DFT-r2SCAN run on Zn4S2SeTe (Pm, No. 6), -2.4% biaxial strain in the (001) plane, other dimensions held finished: hole conductivity effective mass (directional harmonic mean) = 0.335 mₑ, strain energy Es = 13.21 meV atom⁻¹, average in-plane stress (σxx + σyy)/2 (tensile > 0) = -4.123 GPa
rMS-RPBEl run on BaCu2O3 (Cmmm) (remark: doubtful: it includes the strain energy of another functional's geometry) finished: E_form = -1.1 eV atom⁻¹
SevenNet-0+D3(BJ) (machine-learned potential) run on Rb2SiSb2 (Ibam, No. 72) finished: E_form = -0.3 eV atom⁻¹
DFT-HSE06 run on AgCu2Sn4 (C2/m, No. 12) finished: density of states within about 0.2 eV of the Fermi energy = 0.326 states/eV per atom
PET-MAD-S 1.6 (machine-learned potential) run on HgCu5 (P4/mmm, No. 123) finished: lowest Γ-point phonon frequency excluding acoustic modes (imaginary reported as negative) = 72.62 cm^-1
DFT-r2SCAN run on IrCo5Ag2 (Amm2, No. 38) finished: magnetic moment per atom = 1.4 μ_B/atom
PBEsol+DMFT run on HfFe4Pd (F-43m) finished: largest screened d-shell local moment in the paramagnetic phase = 1.567 μB, largest instantaneous d-shell moment m_inst = 2.265 μB, quasiparticle mass renormalization = 3.603
BEEF-vdW run on Co2FeSi (P42/mmc, No. 131) finished: density of states within about 0.4 eV of the Fermi energy = 0.703 states/eV per atom, spin polarisation in the vicinity of the Fermi level = -42.04 %, largest atomic spin magnetic moment = 2.830 μB, ΔE relative to the Fm-3m configuration = 57.75 meV atom⁻¹; vs experimental value: Co2FeSi (L2_1 full Heusler, Fm-3m): ordered moment 2.6 μB (for Fe, 300 K, XMCD at L2)
DFT-PBEsol run on Ti3MoIn2 (Cmmm, No. 65) finished: E_form = -0.2 eV atom⁻¹
rev-vdW-DF2 run on InGa2Se4 (Pm) finished: density of states within about 0.4 eV of the Fermi energy = 0.188 states/eV per atom
r2SCAN+D3(BJ) run on Bi2OS2 (P4/nmm, No. 129) finished: hole conductivity effective mass (directional harmonic mean) = 0.178 mₑ, G_VRH = 30.73 GPa, modulus of elasticity (Hill average) = 80.61 GPa, elastic stiffness c11 = 147.6 GPa, elastic stiffness c12 = 78.31 GPa
DFT-r2SCAN run on V2Pd3 (I4/mmm), +3% uniaxial strain along [110] finished: V/N = 14 Å³/atom
DFT-r2SCAN run on AlIn2N2P (Imm2) finished: calculated lowest direct bandgap = 0.307 eV
DFT-PBEsol run on AgYTe2 (I-42d) (remark: doubtful) finished: hole conductivity effective mass (directional harmonic mean) = 1.233 mₑ
DFT-r2SCAN run on W2Zr3C5 (R-3m) finished: V/N = 12 Å³/atom
PBEsol+DMFT run on CoAu3Al4 (P-3m1, No. 164) finished: calculated band-gap energy = 0.0 eV
MACE-MPA-0 (machine-learned potential) run on Sc3Hf2NbIr6 (Cmmm, No. 65) finished: lowest Γ-point phonon frequency excluding acoustic modes (imaginary reported as negative) = 69.24 cm^-1
DFT-r2SCAN run on TiIr4In3 (I4/mmm) finished: density ρ = 14.77 g/cm3, average nearest-neighbor distance = 2.760 Å, lattice parameter along the a axis = 4.261 Å, unit-cell edge length c = 14.38 Å, average Ir-site bond length (12 nearest neighbors) = 2.863 Å
DFT-HSE06 run on Ca2SnO4 (I4/mmm, No. 139) finished: average electron effective mass = 0.36 mₑ
TPSS run on Ag7Ga2 (P-3m1, No. 164), +2% uniaxial strain along [0001] finished: density of states within about 0.2 eV of the Fermi energy = 0.269 states/eV per atom
DFT-r2SCAN run on PtRhNiAl3 (P4mm, No. 99), +2.4% uniaxial strain along [110] finished: V/N = 13 Å³/atom
DFT-PBEsol run on MnZnGa4O8 (F-43m, No. 216) finished: V/N = 11 Å³/atom
DFT-HSE06 run on AgFeSnSe4 (Imma, No. 74) (remark: doubtful) finished: calculated band-gap energy = 0.5 eV
HISS run on MnFeZn4 (Immm), +2.25% shear strain between [100] and [001] finished: calculated band-gap energy = 0.0 eV